DFT results

| formula | symmetry | case | functional | remark | result | experimental value |
|---|---|---|---|---|---|---|
| cubic TiC | - | point defect W_Ti, 1 in every 16 substituted | r²SCAN | - | density of states within about 0.4 eV of the Fermi energy 0.185 states/eV per atom | - |
| ZrRuP | P31m, #157 | point defect Au_Ru, 1 in every 9 substituted | GGA-PBE | - | length of lattice vector a 6.467 Å; cell length c 3.841 Å; mean distance between the dopant and its 12 nearest neighbours 2.839 Å; volume change per atom 1.205 % | - |
| TiSiC2 | P3m1, #156 | point defect Ta_Ti (site 2 of 3), 1 in every 9 substituted | SCAN | doubtful: the moment doesn't fit the electron count, so bands are partly filled on this k-mesh | net spin magnetisation per cell 0.750 μB; largest atomic spin magnetic moment 0.151 μB | - |
| Fe4RhCo3 | P4/mmm, #123 | neutral point defect Va_Co (site 3 of 3), 32-atom supercell | GGA-PBEsol | - | density of states within about 0.4 eV of the Fermi energy 0.784 states/eV per atom; spin polarisation near the Fermi level -50.83 %; net spin magnetisation per cell 67.95 μB; largest atomic spin magnetic moment 2.864 μB | - |
| VO2 | - | film with its surfaces parallel to the (100) planes, t ≈ 11 Å, outermost O atoms replaced with Se | vdW-DF2 | - | WF 5.44 eV | - |
| Sb2Te3 | Pnma, #62 | atomically thin sheet, 2L | PET-OMAD-S+D3(BJ) (machine-learned potential) | - | energy of cleavage 0.84 J m⁻² | - |
| Cd2In2AlGaO8 | C2/m, #12 | - | SevenNet-0 (machine-learned potential) | - | volume 12.9 Å^3/atom | - |
| W2MoN3 | P-62m | (10-10) surface, 17.2 Å film | r²SCAN | doubtful: it includes the strain energy of another functional's geometry | surface energy γ 2.16 J m⁻² | - |
| 4Hc-TaSe2 | P6_3mc, #186 | point defect Cl_Se (site 2 of 4), 1 in every 24 substituted | PBE+D3(BJ) | - | substitution energy -0.75 eV | - |
| ordered Al0.5Ga0.5F3 | P4/mmm, #123 | - | GGA-PBEsol | - | volume 13.0 Å^3/atom | - |
| SnGe | F-43m | Ga substituting for Sn, 1 in 16 | optB88-vdW | doubtful | density of states within about 0.4 eV of the Fermi energy 0.118 states/eV per atom | - |
| ordered Ge0.5Si2.5N4 | I-4, #82 | neutral point defect Va_Si (site 1 of 2), relative to the pure elements, supercell of 28 atoms | GGA-PBE | - | ΔEf 10.12 eV | - |
| Hf2CuAl3 | R-3m, #166 | neutral point defect Cu_Al, relative to the pure elements, supercell of 24 atoms | PET-OMat-S (machine-learned potential) | - | ΔEf 0.54 eV | - |
| ordered AlP0.5As0.5(11-20) | R3m, #160 | 15.8 Å thick film | r²SCAN | - | EA 4.38 eV | - |
| CsCl-type CsI | - | - | HSE06@PBE | - | calculated smallest valence-to-conduction band gap at the same k-point 4.668 eV | band gap 6.14 eV (at 9 K, by three-photon spectroscopy, on a single crystal) |
| Ru5Pt3 | C2, #5 | point defect Au_Pt (site 1 of 2), 8.33% Au-doped | GGA-PBE | - | density of states within about 0.4 eV of the Fermi energy 1.069 states/eV per atom | - |
| NbW3Se3STe4 | Pm, #6 | - | PBE+D3(BJ) | - | mean bond length at the Se site for 3-fold coordination 2.564 Å; mean bond length at the S site for 3-fold coordination 2.423 Å | - |
| WN | P3m1, #156 | neutral point defect Va_W, 36-atom supercell, N-rich conditions | r2SCAN+D3(BJ) | - | ΔEf 1.72 eV | - |
| AlInO3(11-20) | R3c, #161 | 10.3 Å thick film | r²SCAN | - | surface energy γ 1.51 J m⁻² | - |
| β-SrSi2(100) | I4_1/amd, #141 | 8.8 Å thick film | r²SCAN | doubtful | density of states within about 0.2 eV of the Fermi energy 0.393 states/eV per atom | - |
| CsZnBAsPO8 | P1, #1 | - | LDA | - | effective mass of electrons 0.61 m_0 | - |
| GeSi5 | I-4m2, #119 | neutral point defect Si_Ge, 30-atom supercell | GGA-PBEsol | - | mean outward relaxation of the nearest neighbours around the defect -0.039 Å; largest atomic shift in the host crystal 0.039 Å | - |
| Ca3H2I4 | I4/mmm | (100) surface, 8.9 Å film | r²SCAN | - | geometric slab thickness excluding atomic radii 9.447 Å; min. internuclear distance 2.152 Å | - |
| Li2NbBiO6(11-20) | R-3, #148 | 7.8 Å thick film | HSE06@PBE | - | calculated smallest valence-to-conduction band gap at the same k-point 2.585 eV | - |
| ordered Si0.125Ge0.875 | P-43m, #215 | - | GGA-PBE | - | theoretical density 4.757 g/cc; average nearest-neighbor distance 2.461 Å; length of lattice vector a 5.721 Å; mean bond length at the Si site for 4-fold coordination 2.445 Å; mean bond length at the Ge site for 4-fold coordination 2.482 Å | - |
| L11 AgSbTe2 | - | neutral point defect Ag_i, 28-atom supercell | GGA-PBEsol | - | density of states within about 0.4 eV of the Fermi energy 0.279 states/eV per atom | - |
| PtNiGe(100) | I-4m2, #119 | 3.9 Å thick film | GGA-PBEsol | - | WF 4.90 eV | - |
| Ta2O5 | Cmmm, #65 | point defect N_O (site 1 of 3), 20% N-doped | GGA-PBEsol | - | net spin magnetisation per cell 1 μB; largest atomic spin magnetic moment 0.603 μB | - |
| ordered W0.5Mo0.5N | P3m1, #156 | - | MACE-MPA-0 (machine-learned potential) | - | bulk modulus 203 GPa | - |
| K2AgAuO4 | P-1, #2 | - | GGA-PBE | - | Hill shear modulus 26.43 GPa; Young's modulus (Voigt–Reuss–Hill average) 69.14 GPa; Γ-point frequency of the computational cell's topmost phonon branch 526.8 1/cm; Voigt-Reuss-Hill Poisson ratio ν_VRH 0.308; longitudinal sound speed in the polycrystalline material 4.068 km/s; polycrystalline transverse sound velocity 2.143 km/s | - |
| WMo3SSe7 | Cm, #8 | atomically thin sheet, 2L | HSE06@PBE | doubtful | EA 3.61 eV | - |
| ordered Al0.25Ga0.75Te | - | atomically thin sheet | r²SCAN | - | valence band maximum below the vacuum level 5.18 eV | - |